- Zn₃Cd₂S₃Se₂ (112̄0) (R3m), 4.0 Å slab: revTPSS ionization potential 6.02 eV
- WSeTe (P6₃mc), two-dimensional (2D) nanosheet, 3L: DFT (PBE) (remark: doubtful) ionization potential 5.28 eV
- α-cristobalite SiO2 (P41212), (001) surface, 8.8 Å film: HSE06@PBE ionization potential 9.50 eV [measured: SiO2 (amorphous): ionisation energy 9.4 eV]
- 1T-SnSSe, two-dimensional (2D) nanosheet, 4L: PBE+D3(BJ) (remark: doubtful) ionization potential 6.36 eV
- SnSi2Ge3 (I-4m2), (100) surface, 8.1 Å film, hydrogen-capped: optB86b-vdW ionization potential 4.49 eV
- rutile titania (101), 9.9 Å slab: PBE+U ionization potential 6.70 eV [measured: TiO2 (P42/mnm): ionisation energy 7.36 eV (single crystal, (001) face, photoelectron spectroscopy)]
- GaInSe₂ (P6₃mc), two-dimensional (2D) nanosheet, 1 monolayer: LDA+SOC (remark: doubtful) ionization potential 6.14 eV
- CdMgSe₂ (112̄0) (P3m1), 6.5 Å slab: DFT (PBEsol) ionization potential 6.02 eV
- AlInN₂ (110) (I4̄2d), 5.0 Å slab: DFT (PBEsol) ionization potential 5.09 eV
- Al₂Ga₂SiO₈ (001) (C2/m), 7.4 Å slab: DFT (PBEsol) ionization potential 6.68 eV
- Sn₂Ge₂S₃Te (Pm), two-dimensional (2D) nanosheet, 1 monolayer: HSE06@PBE (remark: doubtful) ionization potential 4.71 eV
- WSe2, sheet: DFT (PBE) ionization potential 5.07 eV
- SiC (silicon carbide) (P6̄m2), two-dimensional (2D) nanosheet, 1 monolayer: DFT-LDA ionization potential 5.27 eV [measured: SiC (cubic, F-43m): ionisation energy 7 eV (photoemission threshold)]
- Zn₃HgS₄ (010) (Cm), 9.6 Å slab: DFT (PBEsol) ionization potential 5.93 eV
- corundum-type In2O3 (R-3c), (0001) surface, 14.5 Å film: DFT (PBEsol) ionization potential 6.43 eV [measured: In2O3 (Ia-3): ionisation energy 8.15 eV]
- BaS (P63/mmc), (11-20) surface, 10.9 Å film: r2SCAN meta-GGA ionization potential 4.12 eV [measured: BaS (cubic, Fm-3m): ionisation energy 4.9 eV (298 K, photoelectric threshold)]
- MnCd₂S₃ (010) (Imm2), 18.1 Å slab: DFT (PBEsol) ionization potential 5.02 eV
- WMoS2Te2 (Cm), sheet, 1 layer: r²SCAN+D3(BJ) ionization potential 5.22 eV
- ZrO₂ (zirconium oxide) (P4₂/nmc), (100) face, 3.6 Å slab: HSE06@PBE ionization potential 7.41 eV
- ZnMgBr₄, two-dimensional (2D) nanosheet: revPBE+D3(BJ) ionization potential 7.02 eV
- orthorhombic zinc germanium nitride (100) (Pna2₁), 13.6 Å slab: DFT (PBEsol) ionization potential 5.52 eV
- rutile germanium oxide (110), 6.3 Å slab: DFT (PBE) ionization potential 8.03 eV
- GaAlN2 (R3m), (11-20) surface, 4.7 Å film: HSEsol ionization potential 6.15 eV
- LaTaO4 (I-4m2), (100) surface, 4.0 Å film: HSE06@PBE ionization potential 7.75 eV
- ZnMg₂O₃ (101̄0) (P3̄m1), 10.4 Å slab: PBE+D3(BJ) ionization potential 3.90 eV
- B3 aluminum antimonide (110), 6.6 Å slab: HSE06 hybrid DFT ionization potential 5.33 eV [measured: ionisation energy 5.15 eV (single crystal, (110) face, photoelectric threshold)]
- Sn₂Ge₂S₅Se₃, two-dimensional (2D) nanosheet: WC (remark: doubtful) ionization potential 5.88 eV
- MnCdTe₂ (112̄0) (R3m), 4.6 Å slab: vdW-DF2 (remark: not the ground state) ionization potential 4.82 eV
- ZnSiN₂ (zinc silicon nitride) (P3m1), (112̄0) face, 9.1 Å slab: PW91 ionization potential 5.08 eV
- Li₃Sb (lithium antimonide) (P6₃/mmc), (112̄0) face, 11.4 Å slab: DFT-LDA ionization potential 4.40 eV [measured: Li3Sb (α, Na3As type, P63/mmc): ionisation energy 3.9 eV (photoemissive threshold)]
- ZnSrPF, (100)-oriented film, slab thickness of about 8 Å: HSE06@PBE ionization potential 4.38 eV
- ZnCd₂S₂Se (112̄0) (P3m1), 6.2 Å slab: DFT-LDA ionization potential 5.97 eV